Computed values

Calculations on orthorhombic BiSF (Pnma) with PET-MAD-S 1.6+D3(BJ) (machine-learned potential) yield a formation energy from the elements of -1.49 eV/atom.
Calculations on orthorhombic Mg3Pt3Zn2 (Immm) ((001) in-plane biaxial strain of +0.5%) with TASK yield a density of states within about 0.2 eV of the Fermi energy of 0.223 states/eV per atom.
With PET-OMat-S (machine-learned potential), we obtain for MnCoLi2 (P4/mmm) (remark: without LO-TO splitting) a highest phonon wavenumber at q = 0 (without LO–TO splitting) of 486 cm^-1.
Calculations on AgAlS2 (P3m1) (-0.5% uniaxial strain along [11-20]) with AM05 yield a V/N of 17.9 A^3/atom. When unstrained AgAlS2 (P3m1) is measured, the volume is 18.14 Å³/atom (diffraction).
With PBEsol, we obtain for hexagonal SrLa2Ni3Ag3 (P-62m) a density of states within about 0.2 eV of the Fermi energy of 0.497 states/eV per atom.
Calculations on tetragonal Mn2RuAuSb2 (P-4m2) (+1% [110] uniaxial strain) with PBEsol+SOC yield a density of states within about 0.2 eV of the Fermi energy of 0.498 states/eV per atom, a maximum local spin moment of 3.569 Bohr magnetons and a maximum absolute site-resolved orbital moment m_orb of 0.066 Bohr magnetons.
With r2SCAN+D3(BJ), we obtain for Te3Se4 (C2/m) (at 6 GPa) a ρ of 7.090 g/cm³, a mean nearest-neighbour distance of 2.752 Å, a minimum distance from Se to its nearest neighbors of 2.710 Å, a maximum distance from Se to its first-shell neighbors of 3.016 Å and a ΔV/V0 of -21.96 %.
Calculations on Ti4Ag3AuHg8 (I4/mmm) with MACE-MPA-0 (machine-learned potential) yield a V/N of 19.8 A^3/atom.